First-principles data

formula	symmetry	system	experiment	functional	remark	theoretical band gap [eV]
lanthanum orthoniobate	Cmmm	using the YNbO4 cell parameters	LaNbO4 (C2/c): optical gap = 4.35 eV (from a fit that allows for excitons, at an unstated temperature, by diffuse reflectance, on a powder)	HSE06@PBE	-	3.91
Sb2Se2Te	-	freestanding sheet	-	HSE06@PBE	-	1.10
SnGe2SiO8	C2/m	uniaxial [001] strain of +1%	-	HSE06@PBE	-	3.70
K2PbSnBr6	P4/m	P = 4 GPa	-	HSEsol	-	0.80
silicon(IV) oxide	C2221	-3% (100) biaxial strain	unstrained SiO2 (phase not stated): band gap = 9.0 eV (indirect)	hybrid DFT (HSE06)	-	7.65
yttrium orthoniobate	I41md	-	YNbO4 (C2/c): band gap = 4.1 eV	PBE+U	-	2.80
Zr3Si3N8	P-6	-	-	DFT (PBEsol)	-	2.03
Hf2GeSiO8	I-4m2	-	-	HSEsol	-	6.72
As4S3Se3	-	sheet	-	GLLB-SC	-	1.64
K2AgMnF6	Fm-3m	-	-	PW91	-	0.00
hafnium(IV) silicate	F-43m	+2% (111) biaxial strain	unstrained HfSiO4 (amorphous): band gap = 6.0 eV	HSE06@PBE	-	6.30
cubic Laves phase SrPd2	-	-	-	DFT (PBE)	-	0.00
CoTi2Al	R3m	using the CoCu2Al cell parameters	-	DFT (PBE)	-	0.00
YSc2InN4	P2/m	+1.5% [100]/[010] shear strain	-	hybrid DFT (HSE06)	-	1.85
ordered Cd0.5Zn0.5Te	P3m1	-	-	HSE06@PBE	-	1.35
Ca2ScNbO6	I4/m	-	-	DFT (PBE)	-	3.25
Ag2InAlSe4	Ama2	-	-	PBE+D3(BJ)	-	0.00
WSeO6	P4/mmm	-	-	DFT (r2SCAN)	-	0.00
Mo2CoNi2	I4mm	using the Fe2CoNi2 cell parameters	-	DFT (PBEsol)	-	0.00
SnPbGe2	R3m	uniaxial [0001] strain of -0.5%	-	RPBE	-	0.00
Ti4VCN4	Immm	-0.5% (001) biaxial strain	-	DFT (PBE)	-	0.00
Sn3BrI5	P3m1	-	-	HSE06@PBE	-	2.19
Bi2Sb2Se3Te3	Cm	+3% (001) biaxial strain	-	PBE+D3(BJ)	doubtful: the gap is so narrow that the bands may be crossed or inverted	0.13
SbNbO4	Pna21	-0.5% (001) biaxial strain	unstrained SbNbO4 (Pna21): band gap = 3.12 eV (powder)	HSE06@PBE	-	4.02
ScGaN2O8	P-4	-	-	DFT (r2SCAN)	-	4.45
Ca3Ag8	Im-3m	-	-	hybrid DFT (HSE06)	-	0.00
pyrochlore lead pyrotantalate	-	P = 6 GPa	-	DFT (PBEsol)	-	1.60
CuPt-ordered Ga2PAs	R3m	-1% biaxial strain in the (0001) plane	unstrained Ga2PAs (alloy, F-43m): band gap = 2.0 eV (300 K)	GW (G₀W₀@PBE)	-	1.80
SnGeSSe	Pm	-	-	HSE06@PBE	-	1.04
Zr2Rh4AlSb	R-3m	-2% (0001) biaxial strain	-	DFT (r2SCAN)	-	0.00
ordered In0.5Ga0.5Se	R3m	-	-	r2SCAN+D4	-	0.77
AuLi2F3	I4/mmm	-	-	DFT (PBEsol)	-	0.00